| Compound | Space group | System | experiment | Functional | Remark | Result |
|---|---|---|---|---|---|---|
| VWSi4 | P6422 | - | - | DFT (r2SCAN) | - | ρ$_{calc}$ 7.41 g/cc; energy above the convex hull of competing phases 20 meV/atom; E$_{coh}$ per atom 5.59 eV atom⁻¹; DOS(E$_{F}$) 0.31 per eV per atom |
| TaSb | P$\bar{6}$m2, #187 | - | - | r2SCAN+rVV10 | - | enthalpy of formation 0.0 eV atom⁻¹ |
| La2BiO2 | I4/mmm | - | - | r2SCAN+rVV10 | - | calculated band gap 0.0 eV |
| HfTeO$_{4}$ | Pca2$_{1}$, #29 | - | - | r2SCAN+rVV10 | - | enthalpy of formation -2.5 eV atom⁻¹ |
| Cu5Zn2Sc2S8 | Pm | pair: Cu Zn | - | PET-MAD, in a cluster expansion on structures that the potential relaxed and DFT didn't | - | order–disorder transition temperature from an MLIP-based cluster expansion 2104 K; antisite fraction at 1000 K from an MLIP-based cluster expansion 9.6 %; E$_{ord}$ (MLIP-CE) 58 meV/atom |
| RbNaGe$_{2}$O$_{3}$ | R32, #155 | - | - | DFT (r2SCAN) | - | net magnetization 0.0 μB/atom |
| LaThNi$_{2}$Cu$_{2}$ | Imm2, #44 | - | - | DFT (r2SCAN) | - | volume per atom 19 A^3/atom |
| TiGe$_{2}$N$_{4}$ | P$\bar{3}$m1, #164 | (0001) facet | - | r2SCAN+rVV10 | - | surface energy 0.2 J/m^2 |
| Sc$_{2}$Co$_{3}$Si$_{5}$ | P4/mnc, #128 | point defect $\mathrm{H_{i}}$ | - | DFT (PBEsol) | - | binding energy E$_{b}$ of one inserted H atom -0.46 eV; change in cell volume induced by one extra hydrogen atom 2.3 Å^3; net spin moment change of the simulation cell after inserting one hydrogen atom 0.00 Bohr magnetons |
| CrB-type YbSi | Cmcm, #63 | (010) facet | - | r2SCAN+rVV10 | - | surface energy 1.0 J/m^2 |
| 1.15 µm of AlGaAs2, doped to 1e15 cm⁻³ | - | - | - | VASP (mBJ) | an upper limit | decimal logarithm of the current density due to tunnelling at breakdown -20 A/cm² |
| ZnTe, doped with 10^16 cm⁻³ As, grown at 1000 °C with anion share 1 and 10^−1 bar of hydrogen, annealed at 500 °C | - | - | - | VASP (PBEsol) | in holes, at the solubility limit | log10 of the doping limit in cm⁻³ 19.58 |
| Ti$_{2}$NbC$_{3}$ | P$\bar{3}$m1, #164 | - | - | DFT (r2SCAN) | - | enthalpy of formation -0.9 eV atom⁻¹ |
| lithium indate (LiInO$_{2}$) | R$\bar{3}$m, #166 | - | LiInO2 (I41/amd): optical gap = 4.0 eV (from a Tauc plot, at an unstated temperature, by diffuse reflectance, on a powder) | PBE0 | - | electronic band gap at the PBE0 level 4.70 eV |
| cesium hexafluorotitanate(IV) (Cs$_{2}$TiF$_{6}$) | P$\bar{3}$m1, #164 | - | - | DFT (r2SCAN) | - | net magnetization 0.0 μB/atom |
| CaSn$_{2}$F$_{6}$ | P$\bar{1}$, #2 | - | - | r2SCAN+rVV10 (on a learned potential's structures, which DFT didn't relax again where its forces were small, with any size correction from that potential's own relaxations) | - | Ca migration energy E$_{m}$ (vacancy mechanism) 1.04 eV |
| Zr$_{2}$Ni | Cmcm, #63 | - | - | DFT (r2SCAN) | - | net magnetization 0.0 μB/atom |
| ZrOsSi | P$\bar{6}$2m, #189 | - | - | DFT (r2SCAN) | - | net magnetization 0.0 μB/atom |
| Rh$_{3}$TlC | Pm$\bar{3}$m, #221 | (100) facet | - | DFT (r2SCAN) | on the Rh2C side of (100), with the saddle 0.24 eV below the gas | H$_{2}$ dissociation barrier starting from the gas-phase molecule at the r2SCAN level 0.00 eV |
| Al3InAs2Sb2 on AlGa3Sb4 at +0% strain, cation first | - | - | - | VASP (LAK) | positive if it keeps its carrier in the second material | ΔE$_{v}$ 0.397 eV; conduction band edge discontinuity at the interface -0.119 eV |
| Mg3Rh8Tl4Sn3 | P4/mmm | - | - | DFT (r2SCAN) | - | transport spin polarisation P$_{t}$ (negative for minority spin) 0.0 % |
| Ba$_{3}$SnO | Imma, #74 | (121) facet | - | r2SCAN+rVV10 | - | surface energy 0.6 J/m^2 |
| BaCu$_{2}$ | P6/mmm, #191 | (0001) facet | - | DFT (r2SCAN) | - | vacuum work function 2.0 eV |
| CaNiSiH | P4/nmm, #129 | - | - | r2SCAN+rVV10 | - | calculated band gap 0.0 eV |
| Si(001) surface with 2 added P and 2 added H (configuration 852613) | - | - | - | Our DFT code (PBEsol) | - | E − E$_{start}$ -3.11 eV |
| La$_{2}$CoCuGa$_{6}$ | P4mm, #99 | (001) facet | - | RPBE | - | RPBE energy of CH$_{4}$ fragments coadsorbed on neighboring sites 0.16 eV |
| NiSi$_{3}$As | P$\bar{3}$m1, #164 | (0001) facet, spin-restricted | - | DFT (r2SCAN) | - | surface energy 0.0 J/m^2 |
| Ni$_{2}$GaBi$_{2}$ | P$\bar{3}$m1, #164 | - | - | DFT (r2SCAN) | - | bulk modulus B 38 GPa |
| ε-Hf$_{3}$N$_{2}$ | - | - | - | DFT (r2SCAN) | - | volume per atom 14 A^3/atom |
| Tl$_{5}$P$_{3}$O$_{10}$ | C2, #5 | - | - | r2SCAN+rVV10 | - | net magnetization 0.0 μB/atom |
| Ti$_{5}$Nb$_{5}$Ge$_{6}$ | Cm, #8 | - | - | DFT (r2SCAN) | - | calculated band gap 0.0 eV |
| ScRuSi | Pnma | (101) surface | - | DFT (r2SCAN) | - | surface energy 1.5 J/m^2 |